Calculated properties

RuZrTe (F-43m), uniaxial strain ε = +1.6% along [111] by PBEsol on HSE06 bands with spin–orbit coupling => direction-averaged μe at 300 K 170.0 cm² V⁻¹ s⁻¹, electron mobility parallel to the applied stress at 300 K 203.4 cm² V⁻¹ s⁻¹, average electron mobility perpendicular to the stress at 300 K 153.4 cm² V⁻¹ s⁻¹, one-third of the trace of the hole mobility tensor at 300 K 134.8 cm² V⁻¹ s⁻¹, μh along the stress axis at 300 K 77.10 cm² V⁻¹ s⁻¹, mean hole mobility transverse to the applied stress at 300 K 163.6 cm² V⁻¹ s⁻¹
Ta2ZnAl (Amm2), +3% biaxial strain in the (001) plane by DFT (r2SCAN) => maximum distance from Ta to its first-shell neighbors 3.095 Å, perpendicular strain ε⊥ along the (001) normal -2.221 %
double perovskite TaScBa2O6 by DFT (PBEsol) => calculated Eg (direct) 3.077 eV; vs experimental value: band gap 4.66 eV (powder, diffuse reflectance)
V2Ti (Fd-3m) by rMS-RPBEl => calculated band gap 0.00 eV